| Crystal | Space group | Method | Result | observed |
|---|---|---|---|---|
| scheelite-type O4VY | - | hybrid DFT (HSE06) | volume 11.8 Å³ per atom | O4VY (I41/amd): volume 13.28 Å³/atom (diffraction) |
| MgPt3Sn5 intermetallic | Imm2 | DFT-PBEsol | formation energy -0.56 eV per atom | - |
| L12 Al3Sc (100) surface | Pm-3m | DFT (r2SCAN) | surface energy 1.44 J/m² | - |
| strontium platinum germanide Sr2PtGe | Amm2 | r2SCAN+rVV10 | density 6.55 g/cm³; energy above competing phases 36 meV/atom; cohesive energy 4.31 eV/atom; states at Fermi level 0.52 per eV per atom | - |
| Pb2MgWO6 | Pnma | r2SCAN+rVV10 | density 9.30 g/cm³; energy above competing phases -17 meV/atom; cohesive energy 5.50 eV/atom | Pb2MgWO6 (C2221): density 9190 kg/m³ |
| Ru3Ga2As5 | I-43m | r2SCAN+rVV10 | bulk modulus 164 GPa | - |
| hafnium tin boride Hf3Sn2B3 | Imma | DFT (r2SCAN) | formation energy -0.58 eV per atom | - |
| As2CaO6 (10-12) surface | P6_3/mcm | DFT (r2SCAN) | surface energy 0.87 J/m² | - |